Calculations on orthorhombic Ti3SiN (space group #63) with DFT-LDA yield an incompressibility of 201 GPa.

With r²SCAN, we obtain for Cu2Au (space group Cmcm) an incompressibility of 159 GPa.

With r2SCAN+U, we obtain for Ca12YFe3Al4Zr8Si4O48 (space group C2) an incompressibility of 129 GPa.

With r2SCAN+rVV10, we obtain for rhombohedral In3Se4 (space group #166) an incompressibility of 32 GPa.

With r²SCAN, we obtain for tetragonal Sc2ZnN (space group #129) an incompressibility of 113 GPa.

Calculations on tetragonal CaZrBi (space group #139) with r2SCAN+rVV10 yield an incompressibility of 54 GPa.

With r²SCAN, we obtain for tetragonal TiCoPt2 (space group #123) an incompressibility of 228 GPa.

With r2SCAN+U, we obtain for triclinic NaLiMn2Fe4(PO4)6 (space group #1) an incompressibility of 100 GPa.

Calculations on tetragonal Mn4Fe2Ga3 (space group #139) with r²SCAN yield an incompressibility of 107 GPa.

With r²SCAN, we obtain for triclinic La2MgMoO6 (space group #2) an incompressibility of 154 GPa.

Calculations on SrPt6B4 (space group P-3m1) with r²SCAN yield an incompressibility of 180 GPa.

With r²SCAN, we obtain for monoclinic La3Ru2Sn3 (space group #12) an incompressibility of 69 GPa.

Calculations on orthorhombic HgCd4Se4S (space group #44) with r2SCAN+rVV10 yield an incompressibility of 55 GPa.

Calculations on cubic LiMgSn (space group #216) with r²SCAN yield an incompressibility of 34 GPa.

With GGA-PBEsol, we obtain for hexagonal WB4 (space group #194) an incompressibility of 308 GPa. Measurements on WB4 (hexagonal hP10, P63/mmc) find a bulk modulus of 262.5 GPa (single crystal, 295 K, single-crystal X-ray diffraction under pressure to 54 GPa).

Calculations on TaMoN (space group P4/nmm) with GGA-PBEsol yield an incompressibility of 329 GPa.

With r²SCAN, we obtain for orthorhombic Nb3AlN (space group #63) an incompressibility of 208 GPa.

With r2SCAN+rVV10, we obtain for monoclinic Na2Zn2S3 (space group #14) an incompressibility of 42 GPa.

Calculations on orthorhombic TaNb4B6 (space group #65) with r²SCAN yield an incompressibility of 284 GPa.

Calculations on monoclinic TcCd8Zn7Si16P32 (space group #5) with r²SCAN yield an incompressibility of 89 GPa.

Calculations on tetragonal Ti2Rh3Cu (space group #123) with r²SCAN yield an incompressibility of 209 GPa.

Calculations on orthorhombic CdSiN2 (space group #33) with r²SCAN yield an incompressibility of 191 GPa.

With r²SCAN, we obtain for orthorhombic MgRhSi (space group #62) an incompressibility of 138 GPa.

Calculations on NaLaS2 (space group I41/amd) with r2SCAN+rVV10 yield an incompressibility of 49 GPa.

Calculations on tetragonal Pb2SnO4 (space group #135) with r²SCAN yield an incompressibility of 58 GPa. Measurements on Pb2SnO4 (orthorhombic ambient phase, Pbam) find a bulk modulus of 36 GPa (high-pressure powder X-ray diffraction).

Calculations on tetragonal ScZr2Ga2 (space group #127) with r²SCAN yield an incompressibility of 106 GPa.

With r²SCAN, we obtain for monoclinic Ca2NiWO6 (space group #14) an incompressibility of 161 GPa.

Calculations on zinc-blende ZnSe (space group F-43m) with r²SCAN yield an incompressibility of 66 GPa. Experimentally, ZnSe (F-43m) has a bulk modulus of 61.8 GPa.

With r2SCAN+rVV10, we obtain for tetragonal La2PbHO (space group #129) an incompressibility of 61 GPa.

Calculations on rhombohedral Pt2S3 (space group #166) with r2SCAN+D4 yield an incompressibility of 56 GPa.

Calculations on cubic V3Ga2N (space group #213) with r²SCAN yield an incompressibility of 215 GPa.

Calculations on orthorhombic Sc5Ge4 (space group #64) with r²SCAN yield an incompressibility of 88 GPa.